Calculations on Br6 Cs2 In1 Y1 in P2$_{1}$/c, no. 14 with HSE06 hybrid DFT yield a computed E$_{g}$ of 3.7 eV. With r2SCAN meta-GGA, we obtain for C2 Nb1 Ti1 in R$\bar{3}$m, no. 166 a magnetization M of 0.0 μB per atom. Calculations on B1 Be3 Cu1 S5 in C222$_{1}$, no. 20 with r2SCAN meta-GGA yield a formation enthalpy of -0.9 eV atom⁻¹. Calculations on Na2 O2 in I4$_{1}$/a, no. 88 with r2SCAN+rVV10 yield an average volume per atom of 14 Å^3/atom. As measured, Na2 O2 (P-62m) has a volume of 12.48 Å³/atom (diffraction). With DFT (PBEsol), we obtain for Cd(IO3)2 in P21 a volumetric mass density of 5.44 g/cm3. In the lab, Cd(IO3)2 (phase not stated) shows a density of 6.48 g/cm³ (298 K). With r2SCAN meta-GGA, we obtain for Cd1 F2 O1 Zn1 in Cc, no. 9 a minimum direct band gap in r2SCAN (starting point of the model) of 1.33 eV. Calculations on Ca1 Ga1 in Cmcm, no. 63 with r2SCAN meta-GGA yield a net transport spin polarization along the majority-spin direction of 0.0 %, an ω$_{p}$,min over all directions of 2.37 eV, a maximum plasma frequency over all directions of 6.15 eV, an electron mean free path–resistivity product λρ_0 of 18.6 10⁻¹⁶ Ω m², a resistivity × electron MFP, best axis of 9.5 10⁻¹⁶ Ω m² and a ρ × λ (worst-case axis) of 39.8 10⁻¹⁶ Ω m². Calculations on Ca2InTe2I3 in P3m1 with r2SCAN+rVV10 yield a conduction-band effective mass of 0.26 m_e. With r2SCAN+rVV10, we obtain for LuCl3 in P63/m a volumetric mass density of 4.84 g/cm3, an energy above the convex hull of competing phases of 46 meV per atom and an energy of cohesion of 4.71 eV atom⁻¹. Experiment gives LuCl3 (monoclinic, C2/m) a density of 3.98 g/cm³ (298 K, X-ray density). Calculations on Na2ZnS2 in Ibam with HSE06 hybrid DFT yield a magnetization M of 0.0 μB per atom. Calculations on Li3BN2 in I4/mmm with r2SCAN, of the electrons alone yield a birefringence magnitude of 0.307 and a refraction index of 1.933. Calculations on Ir1 Pd5 Te4 in C2, no. 5 with r2SCAN+rVV10 yield a formation enthalpy of -0.3 eV atom⁻¹. With r2SCAN meta-GGA, we obtain for Mg1 N3 Sr1 Ta1 in Cc, no. 9 a d$_{h}$ of 0.5 pC/N, a maximum shear piezoelectric coefficient of 10.0 pC/N and a largest squared coupling factor of the thickness-shear mode of 4.1 %. With r2SCAN+rVV10 with independent particles and HSE06's gap, where absorption reaches 1 per μm, we obtain for Cu1 Na1 S1 in Pnma, no. 62 a threshold energy hν for an absorption coefficient of 1 per micron of 1.85 eV. With HSE06, of the electrons alone, at long wavelengths, we obtain for F2 Mg1 in Pa$\bar{3}$, no. 205 a birefringence magnitude of 0.000 and a refraction index of 1.420. Experiment gives F2 Mg1 (P42/mnm) a size of the birefringence of 0.012 (single crystal, at 589.3 nm) and a refractive index of 1.38 (at 500 nm). Calculations on rock-salt MnTe in Fm-3m with r2SCAN+rVV10 yield a formation enthalpy of -0.5 eV atom⁻¹. As measured, MnTe (NiAs type, P63/mmc) has a formation enthalpy of -111.3 kJ/mol, or -0.5768 eV/atom. With r2SCAN+rVV10, we obtain for Br4 Cs2 Sb1 in I4/mmm, no. 139 a minimum principal-axis plasma energy ħω_p,min of 0.06 eV, an integrated solar absorptance A$_{sol}$ of an optically flat surface of 48 %, a Q$_{LSP}$ (−ε′/ε″) at 633 nm of 0.00 and a reflectance R at λ = 633 nm of 62 %. With r2SCAN+rVV10, we obtain for ZnP2 in I4122 a conduction-band effective mass of 0.28 m_e. With r2SCAN+rVV10, averaged at 300 K, we obtain for beta-Li2TiO3 in C2/c an average effective mass of holes of 1.90 m_e. Calculations on Cd1 H1 I1 S1 in Pmn2$_{1}$, no. 31 with r2SCAN meta-GGA yield a high-frequency dielectric constant of 4.97, a min. optical phonon freq. (Γ point) of 43 cm^-1, a highest Γ-point phonon frequency including LO–TO splitting of 2590 cm^-1 and a mean polar phonon frequency of 61 cm^-1. With r2SCAN meta-GGA, we obtain for Bi2 Mo1 O6 in Aea2, no. 41 an average volume per atom of 14 Å^3/atom. Measurements on Bi2 Mo1 O6 (Pca21) find a volume of 13.59 Å³/atom (diffraction). With r2SCAN+rVV10, we obtain for C1 Y1 in C2/m, no. 12 a volumetric mass density of 4.30 g/cm3, an energy above the convex hull of competing phases of 90 meV per atom, an energy of cohesion of 6.41 eV atom⁻¹ and a N(E$_{F}$) of 0.40 per eV per atom. With phonons alone in r2SCAN, at 300 K, we obtain for Th3Be2Ge3H in P-62m an electron mean free path λ at room temperature (r2SCAN) of 5.3 nm. With r2SCAN+rVV10, we obtain for Ba2 Br1 In1 O3 in P4/nmm, no. 129 an average volume per atom of 20 Å^3/atom. With r2SCAN meta-GGA, we obtain for F6 Hg3 Sn1 in R$\bar{3}$, no. 148 an average volume per atom of 18 Å^3/atom. With r2SCAN, of the electrons alone, at long wavelengths, we obtain for Lu2 N6 Re1 Ta1 in Pc, no. 7 a birefringence magnitude of 0.216 and a refraction index of 3.694. With r2SCAN meta-GGA, we obtain for As7 Cu3 Ge4 in R3, no. 146 a formation enthalpy of 0.0 eV atom⁻¹. With r2SCAN meta-GGA, we obtain for Lu1 S2 Sc1 in I4$_{1}$/amd, no. 141 a formation enthalpy of -2.1 eV atom⁻¹. With DD-r2SCANH with spin-orbit coupling, we obtain for I2 In1 Na1 in R$\bar{3}$m, no. 166 a computed E$_{g}$ of 3.2 eV. Calculations on Na2 O3 Te1 in P2$_{1}$/c, no. 14 with an optimally tuned hybrid (PBE-based, with a spin-orbit correction) yield a computed difference between the minimum direct gap and the fundamental gap with the optimally tuned hybrid functional of 0.06 eV. Calculations on Cl3 H1 S3 Zr2 in Cm, no. 8 with r2SCAN meta-GGA yield a volumetric mass density of 2.82 g/cm3, an energy above the convex hull of competing phases of 43 meV per atom and an energy of cohesion of 4.55 eV atom⁻¹. Calculations on Al1 H1 Te2 in Pm, no. 6 with r2SCAN+D4 yield a volumetric mass density of 4.22 g/cm3 and an energy above the convex hull of competing phases of 84 meV per atom.